Calculated properties

bilayer iridate Sr<sub>3</sub>Ir<sub>2</sub>O<sub>7</sub> (space group #68) (under uniaxial strain of -1% in the [100] direction) was studied in DFT (PBEsol), where its calculated VBM–CBM gap equals 0.00 eV. Experiment gives unstrained Sr3Ir2O7 (tetragonal Ruddlesden-Popper n=2, Ccce) a band gap of 0.13 eV (quoted earlier experiment).

Within DFT (PBEsol), HfNbMo<sub>2</sub>C<sub>2</sub> (space group #156) is found to have a mean atomic volume of 13.4 A^3/atom.